{"compound": "In2TeSe", "space_group": "R3m", "system": "2D sheet, 1 layer", "method": "r²SCAN+D3(BJ)", "remark": "doubtful", "E_vac − E_VBM [eV]": 5.58}
{"compound": "Al2Ga3As2Sb3", "space_group": "Cm", "system": "(010) face, 8.4 Å film", "method": "PBEsol", "E_vac − E_VBM [eV]": 4.86}
{"compound": "24H-CdI2", "space_group": "P3m1", "system": "sheet, 2 layers", "method": "optB88-vdW", "E_vac − E_VBM [eV]": 6.50}
{"compound": "InGaPAs", "space_group": "R3m", "system": "(11-20) surface, 4.1 Å film", "method": "PBEsol", "E_vac − E_VBM [eV]": 5.29}
{"compound": "Sb2STe2", "space_group": "R3m", "system": "2D sheet, 2 layers", "method": "r²SCAN+rVV10", "remark": "doubtful", "E_vac − E_VBM [eV]": 5.80}
{"compound": "Na2AgIn3S6 (sodium silver indium sulfide)", "space_group": "C2/m", "system": "(010) face, 11.3 Å film", "method": "PBEsol", "E_vac − E_VBM [eV]": 5.36}
{"compound": "Pb2STe", "space_group": "C2/m", "system": "(010) face, 17.6 Å film", "method": "PBE", "E_vac − E_VBM [eV]": 4.61}
{"compound": "Mg3SSe2", "space_group": "P-3m1", "system": "(10-10) face, 13.1 Å film", "method": "LAK", "E_vac − E_VBM [eV]": 4.70}
{"compound": "YLuCl6 (yttrium lutetium chloride)", "system": "sulfur-for-chlorine substitution in a sheet, 1 in 24", "method": "HSE03", "E_vac − E_VBM [eV]": 8.13}
{"compound": "zinc-blende GaN", "space_group": "F-43m", "system": "(110) surface, 9.7 Å film", "method": "PBE", "E_vac − E_VBM [eV]": 5.76, "experiment": "GaN (P63mc): ionisation energy = 7.5 eV (p-type; sum of electron affinity and band gap)"}
{"compound": "Ge2SSe", "space_group": "P21/m", "system": "2D sheet, 1 layer", "method": "LDA", "E_vac − E_VBM [eV]": 4.86, "experiment": "Ge2SSe (alloy, Pnma): ionisation energy = 5.6 eV (XPS)"}
{"compound": "rhombohedral Bi2Te3", "system": "2D sheet, 2 layers", "method": "rev-vdW-DF2", "E_vac − E_VBM [eV]": 5.23, "experiment": "Bi2Te3 (R-3m): ionisation energy = 5.3 eV (photoemission threshold)"}
{"compound": "alpha-SnS", "system": "(010) face, 6.0 Å film", "method": "r2SCAN", "E_vac − E_VBM [eV]": 5.32, "experiment": "SnS (Pnma): ionisation energy = 4.71 eV (single crystal, 300 K, XPS)"}
{"compound": "Bi2O2Se", "space_group": "I4/mmm", "system": "(101) face, 3.7 Å film", "method": "PBE+D3(BJ)", "E_vac − E_VBM [eV]": 5.13, "experiment": "Bi2O2Se (I4/mmm): ionisation energy = 5.1 eV (n-type, valence band level)"}
{"compound": "tetragonal TiSrO3", "system": "(100) face, 8.3 Å film", "method": "HSE03", "E_vac − E_VBM [eV]": 6.94, "experiment": "TiSrO3 (cubic perovskite, Pm-3m): ionisation energy = 7.5 eV ((001) face, photoelectron spectroscopy)"}
{"compound": "ZrSSe", "space_group": "P-3m1", "system": "2D sheet, 2 layers", "method": "PBE", "E_vac − E_VBM [eV]": 6.39}
{"compound": "SnCs2Br2I4", "space_group": "Imm2", "system": "(110) face, 19.8 Å film", "method": "PBEsol", "E_vac − E_VBM [eV]": 5.66}
{"compound": "alpha-cristobalite GeO2", "space_group": "P41212", "system": "(001) face, 7.3 Å film", "method": "HSE03", "E_vac − E_VBM [eV]": 9.13}
{"compound": "HfZrO4 (hafnium zirconium oxide)", "space_group": "Pc", "system": "(010) face, 5.2 Å film", "method": "PBE0@PBE", "E_vac − E_VBM [eV]": 8.92}
{"compound": "HgZn2Te3 (mercury zinc telluride)", "space_group": "P3m1", "system": "(11-20) face, 4.4 Å film", "method": "LDA", "E_vac − E_VBM [eV]": 5.40}
{"compound": "YSeH", "space_group": "P-6m2", "system": "(11-20) face, 9.5 Å film", "method": "PBEsol", "E_vac − E_VBM [eV]": 4.75}
{"compound": "BiNbC2 (bismuth niobium carbide)", "space_group": "R3m", "system": "2D sheet, 1 layer", "method": "r²SCAN+rVV10", "remark": "doubtful", "E_vac − E_VBM [eV]": 5.98}
{"compound": "Ge3Si", "space_group": "P3m1", "system": "(11-20) face, 7.9 Å film, hydrogen-capped", "method": "LDA", "E_vac − E_VBM [eV]": 4.45}
{"compound": "ZnSe (zinc selenide)", "system": "slab model of the (10-10) surface, about 10 Å thick", "method": "r2SCAN", "E_vac − E_VBM [eV]": 5.98}